{"compound": "aluminum tetraoxycarbide (Al4CO4)", "space_group": "Cmc21", "method": "MACE-MPA-0 (machine-learned potential)", "heat of formation [eV/atom]": -2.4, "expt.": "formation enthalpy -2303 kJ/mol (powder, 298.15 K, vapour pressure measurements)"}
{"compound": "In2Ga3AsN4", "space_group": "P1", "system": "substitutional beryllium on the gallium site (site 1 of 3), sublattice concentration 1/9", "method": "GGA-PBEsol", "cell parameter a [Å]": 4.937, "unit-cell parameter b [Å]": 5.886, "c lattice constant [Å]": 5.933, "⟨dNN⟩ (dopant site, 3-fold coordination) [Å]": 1.774, "relative variation of the volume per atom [%]": -2.176}
{"compound": "GaAlB3N5", "space_group": "R3m", "system": "substitutional zinc on the aluminum site, sublattice concentration 1/4", "method": "GGA-PBEsol", "calculated maximum gap around the Fermi energy [eV]": 2.475, "calculated occupied-unoccupied gap [eV]": 0.000}
{"compound": "ilmenite-type cobalt titanate", "method": "GGA-PBEsol", "atomic volume [Å³/atom]": 10, "expt.": "volume 10.27 Å³/atom (diffraction)"}
{"compound": "Cs3HF2", "space_group": "Immm", "system": "(001) surface, 12.8 Å film", "method": "DFT-LDA", "specific surface energy [J/m²]": 0.4}
{"compound": "alpha-Sr2VO4(001)", "space_group": "I4/mmm", "system": "slab thickness = 12.6 Å", "method": "r²SCAN", "N(E) within ~0.2 eV of EF [states/eV per atom]": 0.330, "spin polarisation near the Fermi level [%]": 93.79, "maximum local spin moment [Bohr magnetons]": 0.771}
{"compound": "Ga3P2As(010)", "space_group": "Imm2", "system": "slab thickness = 5.8 Å", "method": "PBE+SOC", "ionization energy [eV]": 5.1}
{"compound": "Na3YIn2S6", "space_group": "C2/m", "method": "GGA-PBE", "remark": "doubtful", "me* [m_0]": 0.59}